First-principles data

Q: What does r2SCAN+rVV10 give for Bi3YSe3S3 (C2/m)?
A: The cell volume per atom is 27.8 A^3/atom.

Q: What does r2SCAN give for WRbTe3 (P6_3/mmc)?
A: The cell volume per atom is 34.3 A^3/atom.

Q: What does PBE give for UHgP (P63/mmc)?
A: The cell volume per atom is 20.9 A^3/atom.

Task: estimate the r2SCAN result for Ni4ZrB (R3m).
Answer: cell volume per atom 11.4 A^3/atom

Task: estimate the PBE result for ScCo2Sn (Fm-3m).
Answer: cell volume per atom 15.0 A^3/atom
In experiments on it, the volume is 14.81 Å³/atom (diffraction).

Task: estimate the r2SCAN result for Li3LaO (P4/nmm).
Answer: cell volume per atom 23.2 A^3/atom

Task: estimate the r2SCAN+rVV10 result for BeHPO4·5H2O (P1).
Answer: cell volume per atom 7.7 A^3/atom

Task: estimate the r2SCAN result for ZrSmSb (I4/mmm).
Answer: cell volume per atom 26.3 A^3/atom

Q: What does r2SCAN+rVV10 give for LiYbSb (Pnma)?
A: The cell volume per atom is 23.2 A^3/atom.

Task: estimate the r2SCAN result for Na2Ca6O7 (P-3m1).
Answer: cell volume per atom 14.7 A^3/atom

Q: What does r2SCAN+rVV10 give for Ag2BaSiSe4 (I-42m)?
A: The cell volume per atom is 25.7 A^3/atom.

Q: What does r2SCAN+rVV10 give for Mn2ZnAs2 (P42/nmc)?
A: The cell volume per atom is 19.8 A^3/atom.
Experiment gives Mn2ZnAs2 (P-3m1) a volume of 19.13 Å³/atom (diffraction).

Task: estimate the PBE result for hexagonal Laves phase Fe2Ti.
Answer: cell volume per atom 12.7 A^3/atom
As measured, Fe2Ti (P63/mmc) has a volume of 13.00 Å³/atom (diffraction).

Q: What does r2SCAN+rVV10 give for NbTeSeBr2 (C2/m)?
A: The cell volume per atom is 27.5 A^3/atom.

Task: estimate the r2SCAN result for Pt7NiHo2 (I4/mmm).
Answer: cell volume per atom 16.2 A^3/atom

Q: What does r2SCAN give for KCu2Au3 (P6/mmm)?
A: The cell volume per atom is 19.1 A^3/atom.